Simulation summary

Ag2 Ba1 Pt3 in P6/mmm, cell parameters taken from BaPt3Cu2 by LDA -> min. optical phonon freq. at Γ (imag. as negative) 44.18 1/cm
Bi1 Ga3 P2 in P3m1 by PBEsol+D3(BJ) -> average DOS within approximately ±0.2 eV of the Fermi level 0.189 states/eV per atom
Ba1 Pd1 Zn2 in R-3m, +3.6% (0001) biaxial strain by HSE06 -> average DOS within approximately ±0.2 eV of the Fermi level 0.450 states/eV per atom, average band velocity magnitude at E_F 6.440 10⁵ m/s, strain energy per atom 24.29 meV per atom, average in-plane stress (tensile positive) 4.168 GPa
Ni9CdIn2 in P-3m1 by HISS (remark: doubtful: the cell isn't fully relaxed) -> atomic volume 14.4 Å3/atom
Co1 Mo1 Pb1 Rh5 in Pmmm by PET-OMat-S (machine-learned potential) -> polycrystalline shear modulus in the Voigt-Reuss-Hill approximation 98.27 GPa, VRH Young's modulus 251.4 GPa, isotropic Poisson ratio (VRH) 0.279, polycrystalline longitudinal sound velocity 5.118 km s⁻¹, transverse sound velocity v_t of the polycrystalline aggregate 2.833 km s⁻¹, elastic Debye temperature θ_D 382.2 K
Cu1 Mg1 Sc1 in P-62m by PBEsol -> atomic volume 18.2 Å3/atom
In5Al3P8 in Cm by GFN1-xTB (tight binding) -> atomic volume 24.3 Å3/atom
B5P3AsSb in R3m, +1.8% shear strain between [1-100] and [0001] by PET-OMat-S (machine-learned potential) -> strain energy per atom 1.565 meV per atom, shearing stress (τ) 1.966 GPa
CdO in Fm-3m, -0.75% biaxial strain in the (110) plane by PBEsol (remark: without LO-TO splitting) -> highest Γ-point phonon frequency 274 1/cm [expt.: unstrained CdO (rocksalt, Fm-3m): highest zone-centre phonon = 262 cm⁻¹ (infrared measurements)]
K2InBiI6 in R-3 by PBEsol -> min. optical phonon freq. at Γ (imag. as negative) 29.06 1/cm
ZrIrCoAl in F-43m, +2.4% biaxial strain in the (001) plane, other dimensions held by r2SCAN -> ⟨d_NN⟩ 2.740 Å, shortest bond length from Ir to its first coordination sphere 2.740 Å, maximum first-shell Ir–neighbour separation r_max 2.740 Å
Al2 Se4 Sr1 in P4/nbm by PBEsol -> average ε_∞ 5.772, long-wavelength index of refraction (isotropic average) 2.402, Δn (n_e − n_o) 0.177
Cu2HgSiSe4 in I-42m, -1.5% biaxial strain in the (001) plane by HISS+SOC -> computed bandgap 1.58 eV
PtTe2 in Fd-3m by LDA -> computed bandgap 0.00 eV [expt.: PtTe2 (1T monolayer, P-3m1): band gap = 0.51 eV (monolayer, film, scanning tunneling spectroscopy)]
ordered AlAs0.5Sb0.5 in I-42d by DD-r²SCANH -> computed lowest direct bandgap 1.945 eV
S2 Se4 Sn3 in P3m1 by r²SCAN+D3(BJ) -> min. optical phonon freq. at Γ (imag. as negative) 19.59 1/cm
Br1 Mg1 Sb1 Te2 in C2/m by PET-OMat-S (machine-learned potential) -> bulk modulus 17 GPa
Lu1 O2 in Immm by PET-MAD-S 1.6 (machine-learned potential) -> atomic volume 12.5 Å3/atom
W5Ru3 in Pm, on the lattice of W5Mo3 by PBEsol+DMFT -> largest lasting magnetic moment of any d shell in the paramagnetic regime 0.123 μB, maximum short-time (τ = 0) d-shell moment 1.567 μB, quasiparticle mass enhancement 1/Z 1.097
ordered CuGaSe0.5S1.5 in C2 by r2SCAN -> atomic volume 19.3 Å3/atom
laitakarite (Bi4Se3) in R-3m, +1% (0001) biaxial strain by r²SCAN+D3(BJ) -> atomic volume 30.8 Å3/atom [expt.: unstrained Bi4Se3 (R-3m): volume = 30.08 Å³/atom (diffraction)]
MgCd3S2Se2 in R3m, +2% biaxial strain in the (0001) plane, other dimensions held by PBEsol -> min. optical phonon freq. at Γ (imag. as negative) -50.19 1/cm
Pt6 Sn1 Ta1 in P4/mmm by HSE06 -> atomic volume 15.9 Å3/atom
ordered Ba0.2Sr0.6Ca0.2Te in Cm by MACE-MPA-0 (machine-learned potential) -> transverse sound velocity v_t of the polycrystalline aggregate 2.140 km s⁻¹, elastic Debye temperature θ_D 209.9 K